Simulation summary

DFT (r2SCAN) predicts that rock-salt CaSe (Fm-3m) has a lattice constant a of 5.943 Å, a density of 3.767 g/cm³ and a mean distance to the nearest neighbour of 2.971 Å. Experiment gives CaSe (Fm-3m) a = 5.91 Å (rocksalt) and a density of 3.8 g/cm³.

DFT (LDA) predicts that ordered Sn0.25Ge0.75 (P6_3mc, #186) (uniaxial strain ∥ [0001]: -1.5%) has a volume of 25.1 Å³ per atom.

DFT-PBE predicts that SrNi2As2 (I4/mmm, #139) (+2% biaxial strain parallel to (001)) has a volume of 18.4 Å³ per atom.

DFT-PBE predicts that BaMgTi2O6 (Pmm2, #25) has a density of 4.149 g/cm³, a mean distance to the nearest neighbour of 1.964 Å, a lattice constant a of 3.860 Å, a lattice constant b of 7.682 Å, a lattice constant c of 4.769 Å and a mean distance from the Mg site to its 4 nearest neighbours of 2.004 Å.

LAK gives WZ gallium(III) arsenide a volume of 23.9 Å³ per atom. In the lab, GaAs (F-43m) shows a volume of 22.59 Å³/atom (diffraction).

DFT-PBE predicts that TaNbO5 (Pmc2_1, #26) (-0.75% biaxial strain parallel to (001)) has an electron effective mass of 0.77 electron masses.

DFT (r2SCAN) predicts that zinc metagermanate (R3c, #161) (cell parameters taken from ZnSnO3) has a calculated band gap of 0.81 eV.

DFT-PBE predicts that Ti2HfCN2 (P3m1, #156) (uniaxial strain ∥ [0001]: +2%) has a mean transverse strain of -0.471 %.

DFT-PBEsol gives CaPb3Se2S2 (P4/mmm, #123) (remark: without LO-TO splitting) a highest zone-center phonon of 175 cm⁻¹.

PET-MAD-S 1.6 (machine-learned potential) gives a sheet of SnPtSe4 (-1% biaxial strain in its plane) a lowest optical phonon at the zone centre (negative if imaginary) of 77.94 cm⁻¹.

PBE+D3(BJ) gives a sheet of InGaSe2 (+4% biaxial strain in its plane) an energy relative to the unstrained cell of 22.19 meV/atom and a mean in-plane stress, positive in tension of 2.536 N/m.

LDA (VWN) gives Co2HfSi2 (I4/mmm, #139) a density of states within about 0.2 eV of the Fermi level of 0.540 states/eV per atom.

PET-OMAD-S (machine-learned potential) predicts that gallium antimonide (P4/mmm, #123) (6 GPa) (remark: without LO-TO splitting) has a highest zone-center phonon of 150 cm⁻¹. Experiment gives GaSb (F-43m) a highest zone-centre phonon of 226 cm⁻¹ (by Raman scattering, on a bulk sample).

DFT (LDA) gives Pb3ZrTi2O9 (P4mm) a formation energy of -2.72 eV per atom.

PBE+D3(BJ) gives a 2D sheet of BiInSb2Te6 (remark: doubtful) a calculated smallest direct gap of 0.824 eV.

HSE06@PBE gives C-type yttrium(III) oxide (12 GPa) a calculated smallest direct gap of 6.144 eV. In experiments on Y2O3 (cubic, Ia-3) at ambient pressure, the band gap is 5.6 eV.